DFT results

the Al-Sc-Zr compound Al2Sc2Zr [I4/mmm] was studied in HSE, where its K0 equals 76 GPa.
Within PET-OMat-S (machine-learned potential), the Ag-Au-Ni compound AgAuNi10 [C2/m] is found to have a K0 of 182 GPa.
Pt2Ir2Sr4CN3 [Fmmm] was studied in GGA-PBEsol, where its K0 equals 112 GPa.
TiSr2GeO6 [Fm-3m] was studied in GGA-PBEsol, where its K0 equals 187 GPa.
Within PET-MAD-S 1.6 (machine-learned potential), lithium vanadium selenide (LiVSe3) [Cm] is found to have a K0 of 17 GPa.
ordered Mg0.5Cd0.5O [R3m] was studied in PET-OMat-S (machine-learned potential), where its K0 equals 98 GPa.
Within GGA-PBEsol, the La-Y-Ru-Pd compound LaYRuPd [F-43m] is found to have a K0 of 101 GPa.
RbCs2TeH [P4/mmm] was studied in MACE-MPA-0 (machine-learned potential), where its K0 equals 16 GPa.
Within PET-OMAD-S (machine-learned potential), strontium iridium hydride (Sr2IrH5) [I4mm] is found to have a K0 of 44 GPa.
mercury lead oxide (HgPbO3) [R3c] was studied in MACE-MPA-0 (machine-learned potential), where its K0 equals 107 GPa.
When TlNO3 (Pnma) is measured, the bulk modulus is 23.5 GPa. TlNO3 [R3m] was studied in GGA-PBEsol, where its K0 equals 17 GPa.
ordered AlAs0.5Sb0.5 [Pmn2_1] was studied in PET-OMAD-S (machine-learned potential), where its K0 equals 58 GPa.
Within GGA-PBEsol, the Y-Co-In compound Y2Co2In [Immm] is found to have a K0 of 98 GPa.
Within r²SCAN, A15 AuNb3 is found to have a K0 of 194 GPa.
In experiments on CuInTe2 (I-42d), the bulk modulus is 45.4 GPa. Within PET-MAD-S 1.6 (machine-learned potential), CuInTe2 (copper indium telluride) [Pmn2_1] is found to have a K0 of 45 GPa.
magnesium tin selenide (MgSn3Se4) [Cmmm] was studied in PET-OMat-S (machine-learned potential), where its K0 equals 49 GPa.